{"formula": "MgTi2Pt9", "sg": "P4/mmm", "xc": "SevenNet-l3i5 (machine-learned potential)", "enthalpy of formation [eV per atom]": -0.81}
{"formula": "Cr5NiTe8", "sg": "P2/m", "xc": "PET-OMat-S (machine-learned potential)", "shear modulus (VRH average) [GPa]": 26.84, "E_Hill [GPa]": 67.76, "Poisson's ratio from the Hill-averaged bulk and shear moduli": 0.262, "longitudinal wave velocity of the polycrystalline aggregate [km/s]": 3.528, "polycrystalline shear wave velocity [km/s]": 2.003, "Debye temperature Θ_D from the average sound velocity [K]": 230.7}
{"formula": "Hf4CoSe8", "sg": "C2/m", "xc": "HISS", "magnetic moment per atom [μB per atom]": 0.18}
{"formula": "C18H12N4", "sg": "P-1", "xc": "DFT-LDA", "remark": "doubtful: it includes the strain energy of another functional's geometry", "enthalpy of formation [eV per atom]": 0.09}
{"formula": "CdCuAs", "sg": "I41md", "xc": "TASK", "computed electronic band gap [eV]": 0.00}
{"formula": "AuSi4", "sg": "Ccce", "xc": "DFT (PBEsol)", "enthalpy of formation [eV per atom]": 0.17}
{"formula": "SrCaAs4O8", "sg": "Cm", "xc": "r²SCAN+D3(BJ)", "direction-averaged hole mass m_h (harmonic mean) [mₑ]": 1.103, "median optical transition energy [eV]": 8.174}
{"formula": "Li3VO4", "sg": "P2/c", "xc": "DFT (PBEsol)", "V/N [Å³ per atom]": 8.3, "expt.": "Li3VO4 (Pmn21): volume 10.65 Å³/atom (diffraction)"}
{"formula": "Na2Hg2CaBi2", "sg": "R-3m", "case": "(0001) plane strained biaxially by -1%", "xc": "DFT (PBEsol)", "V/N [Å³ per atom]": 29.0}
{"formula": "Y6AsP4Bi", "sg": "C2/m", "case": "uniaxial strain ∥ [001]: +0.8%", "xc": "DFT (r2SCAN)", "V/N [Å³ per atom]": 24.7}
{"formula": "Y6WO12", "sg": "R-3", "xc": "DFT (r2SCAN)", "a [Å]": 9.769, "unit-cell parameter c [Å]": 9.328, "mass density [g/cm3]": 5.875, "average nearest-neighbor distance [Å]": 2.096, "d_min(W–first shell) [Å]": 1.942, "maximum first-shell bond length around tungsten [Å]": 1.942, "expt.": "a = 9.751, c = 9.309 Å (diffraction); Y6WO12 (Fm-3m): density 6000 kg/m³"}
{"formula": "Au2Pb", "sg": "Fd-3m", "case": "-1.5% biaxial strain in the (001) plane", "xc": "DFT (PBEsol)", "total energy per atom referenced to zero strain [meV per atom]": 3.626, "avg. in-plane stress (+ = tension) [GPa]": -1.462}
{"formula": "Ca2PbI6", "sg": "P-31m", "xc": "PET-OMat-S+D3(BJ) (machine-learned potential)", "V/N [Å³ per atom]": 40.3}
{"formula": "Cd4ScAlO7", "sg": "P63/mmc", "xc": "DFT (r2SCAN)", "mass density [g/cm3]": 5.814, "average nearest-neighbor distance [Å]": 2.081, "a [Å]": 3.408, "unit-cell parameter c [Å]": 35.98, "mean bond length between the Cd site and its 4 nearest neighbours [Å]": 2.170}
{"formula": "In2SnAs", "sg": "P63/mmc", "xc": "MACE-MPA-0 (machine-learned potential)", "V/N [Å³ per atom]": 26.4}
{"formula": "Ge3Si3C2", "sg": "Pm", "xc": "SCAN+rVV10", "near-Fermi-level density of states (DOS, window half-width ≈ 0.2 eV) [states/eV per atom]": 0.128}
{"formula": "rammelsbergite (NiAs2)", "sg": "Pnnm", "xc": "WC+SOC", "near-Fermi-level density of states (DOS, window half-width ≈ 0.2 eV) [states/eV per atom]": 0.413}
{"formula": "Ag2SiS2Se", "sg": "Imm2", "xc": "DFT (r2SCAN)", "V/N [Å³ per atom]": 22.5}
{"formula": "VZnGa", "sg": "P63/mmc", "case": "at 1.5 GPa", "xc": "DFT (r2SCAN)", "computed electronic band gap [eV]": 0.00}
{"formula": "K2CuAuI6", "sg": "I4/mmm", "xc": "DFT (r2SCAN)", "remark": "doubtful: two programs disagree under PBEsol", "reflectivity at 589 nm [%]": 17.72, "optical constant n at 589 nm": 1.310, "optical constant k at λ = 589 nm": 1.016}
{"formula": "HgS", "sg": "P42/mnm", "xc": "PET-OMAD-S (machine-learned potential)", "enthalpy of formation [eV per atom]": -0.16, "expt.": "HgS (red, P3121): formation enthalpy -13.9 kcal/mol (298 K)"}
{"formula": "Ti5Ni3", "sg": "P4/mmm", "case": "(001) plane strained biaxially by -1.2%", "xc": "SevenNet-0 (machine-learned potential)", "total energy per atom referenced to zero strain [meV per atom]": 1.606, "avg. in-plane stress (+ = tension) [GPa]": -1.472}
{"formula": "Ga6AsP5", "sg": "C222", "case": "uniaxial strain ∥ [010]: -0.8%", "xc": "DFT (r2SCAN)", "a [Å]": 5.498, "unit-cell parameter b [Å]": 16.32, "unit-cell parameter c [Å]": 5.499, "mass density [g/cm3]": 4.364, "average nearest-neighbor distance [Å]": 2.365, "d_min(Ga–first shell) [Å]": 2.358}
{"formula": "YAuO2", "sg": "P63/mmc", "case": "(0001) plane strained biaxially by -0.5%", "xc": "DFT (PBEsol)", "computed electronic band gap [eV]": 2.60}
{"formula": "LiNaAl2Se4", "sg": "Pmm2", "xc": "LAK", "remark": "doubtful: it includes the strain energy of another functional's geometry", "energy per atom referenced to the I-42m atomic arrangement [meV per atom]": -1.493}
{"formula": "HfGeO4", "sg": "P21/c", "xc": "MACE-MPA-0 (machine-learned potential)", "remark": "without LO-TO splitting", "highest phonon wavenumber at q = 0 (without LO–TO splitting) [cm^-1]": 759}
{"formula": "Mg3Al2P4", "sg": "C2/c", "case": "at 6 GPa", "xc": "DD-PBE0", "computed electronic band gap [eV]": 1.73}
{"formula": "C9H11ClN2O", "sg": "P-1", "xc": "rVV10", "V/N [Å³ per atom]": 9.8, "expt.": "volume 10.41 Å³/atom (293 K, diffraction)"}
{"formula": "Cl", "sg": "Pbca", "case": "at 8 GPa", "xc": "DFT-LDA", "direction-averaged hole mass m_h (harmonic mean) [mₑ]": 0.971}
{"formula": "HfNb3Co8Cu4", "sg": "Pm-3m", "case": "in the HfNb3Co8Al4 lattice", "xc": "DFT (PBEsol)", "near-Fermi-level density of states (DOS, window half-width ≈ 0.4 eV) [states/eV per atom]": 0.883}
{"formula": "Y5ScNi2Zn4", "sg": "C2/m", "case": "(001) plane strained biaxially by +2%", "xc": "DFT (r2SCAN)", "V/N [Å³ per atom]": 21.2}
{"formula": "BaSr2RuSb2O6", "sg": "P3m1", "xc": "LAK", "near-Fermi-level density of states (DOS, window half-width ≈ 0.4 eV) [states/eV per atom]": 0.291}